First-principles data

monoclinic Ga2Na2S3Se in Pm, no. 6 by GGA-PBE → volume 22.7 Å³/atom
FeCoB2 in Pmn21 by r²SCAN → density of states within about 0.2 eV of the Fermi level 0.445 states/eV per atom, spin polarisation near the Fermi level -50.76 %, largest spin moment on one atom 1.864 μB
cubic NbHfCaLiO6 in F-43m, no. 216 by LDA → formation energy -3.22 eV/atom
BaSrMnWO6 in F-43m by GGA-PBEsol → magnetic moment 0.48 μB/atom
SnPbSi4Ge6 in C222 by LDA → density of states within about 0.4 eV of the Fermi level 0.084 states/eV per atom
orthorhombic NbTaN2 in Amm2, no. 38, ε_[100] = -0.5%, uniaxial by r²SCAN → density of states within about 0.4 eV of the Fermi level 0.160 states/eV per atom, energy relative to the unstrained cell 0.571 meV/atom, uniaxial stress, positive in tension -3.109 GPa
monoclinic PtIrSi2 in P2_1/m, no. 11, -1.5% biaxial strain parallel to (001) by GGA-PBE → calculated band gap 0.00 eV
TiZrHfSe6, atomically thin sheet, +2.4% in-plane biaxial strain by vdW-DF-cx → ionization potential 5.71 eV
orthorhombic CuInO in Cmme, no. 67 by GGA-PBE → lattice constant a 6.036 Å, lattice constant b 8.378 Å, lattice constant c 4.445 Å, density 5.743 g/cm³, mean distance to the nearest neighbour 2.025 Å
orthorhombic SnZr4Hf3 in Pmm2, no. 25, ε_[001] = +3%, uniaxial by RPBE → density of states within about 0.2 eV of the Fermi level 0.975 states/eV per atom
orthorhombic NiPtSi2 in Pmn2_1, no. 31 by GGA-PBE → volume 13.9 Å³/atom
orthorhombic ZnCdSeS in I2_12_12_1, no. 24 by GGA-PBE → calculated band gap 1.03 eV [observed: Cd0.5Zn0.5S0.5Se0.5 (wurtzite, P63mc): band gap 2.43 eV (film, 300 K, optical transmission)]